As2SSe2 (R-3m) was studied in TM, where its calculated bandgap equals 0.6 eV. Experiment gives As2SSe2 (amorphous) an optical gap of 1.62 eV (298 K, photon energy where absorption coefficient is about 8 cm-1, optical transmission).
Within hybrid DFT (HSE06), HfSiO4 (I41/amd) (+1% [001] uniaxial strain) is found to have a calculated bandgap of 7.2 eV. In experiments on unstrained HfSiO4 (amorphous), the band gap is 6.0 eV.
Within AM05+SOC, FePdNi (C2/m) is found to have a calculated bandgap of 0.0 eV.
HfTi2GeO8 (Cmmm) was studied in hybrid DFT (HSE06), where its calculated bandgap equals 3.5 eV.
Within DFT-PBEsol, LiCa2CuO4 (P4/mmm) (remark: doubtful) is found to have a calculated bandgap of 0.2 eV.
C10H5FN2 (P-1) (at 1.5 gigapascals) was studied in mBJ, where its calculated bandgap equals 2.6 eV.
Ni2CoGaO6 (R3) (+3% biaxial strain in the (0001) plane) was studied in MS1, where its calculated bandgap equals 0.6 eV.
Within LMBJ, CuAuAl2Se4 (I-4) (at 1 gigapascals) is found to have a calculated bandgap of 1.4 eV.
Within DFT (r2SCAN), Ba5P2OSe (P4/mmm) is found to have a calculated bandgap of 0.9 eV.
FeOI (P2/c) was studied in PBE0, where its calculated bandgap equals 2.1 eV.
Pb3Y2MoO9 (P-3m1) was studied in WC, where its calculated bandgap equals 2.0 eV.
Within DD-r2SCANH, R-Nb2O5 (C2/m) (+0.75% biaxial strain in the (100) plane) is found to have a calculated bandgap of 4.7 eV. In the lab, unstrained Nb2O5 (amorphous) shows a band gap of 3.4 eV.
Zr8W (I4/mmm) (+0.5% biaxial strain in the (001) plane) was studied in hybrid DFT (HSE06), where its calculated bandgap equals 0.0 eV.
Within rMS-RPBEl, RbMnBi (P4/nmm) (remark: not the ground state) is found to have a calculated bandgap of 0.0 eV.
Within mBEEF, Fe3Pd3Pt2Ni2 (Pm) is found to have a calculated bandgap of 0.0 eV.
Within hybrid DFT (HSE06), Ba3SiN3 (R-3) is found to have a calculated bandgap of 0.4 eV.
Within OFR2, BeHg3S2Se2 (R3m) is found to have a calculated bandgap of 0.0 eV.
Fe4Ni5 (I4/mmm) was studied in DFT (LDA), where its calculated bandgap equals 0.0 eV.
Within DFT (r2SCAN), Na2AgBiS4 (P-42c) (P-4 order with 67% unlike pairs) is found to have a calculated bandgap of 0.3 eV.
Ca3Ga2O6 (I4/mmm) (+2% [100] uniaxial strain) was studied in evGW0@r2SCAN, where its calculated bandgap equals 3.6 eV.
Within TPSS, BiO2 (I41/amd) is found to have a calculated bandgap of 0.0 eV. As measured, BiO2 (C2/c) has an optical gap of 2.0 eV (at an unstated temperature).
Sr (Im-3m) ((111) plane strained biaxially by +1.5%, remaining dimensions unchanged) was studied in optB88-vdW, where its calculated bandgap equals 0.0 eV. In experiments on unstrained Sr (phase not stated), the band gap is 0 eV (metallic, no gap).
InAlAsSb (Pmc21) (keeping the InAlPSb lattice) was studied in MS2, where its calculated bandgap equals 0.7 eV.
Within vdW-DF3-opt2, corundum-type In2O3 (R-3c) is found to have a calculated bandgap of 1.0 eV. Experimentally, it has an optical gap of 3.7 eV (corundum (α)).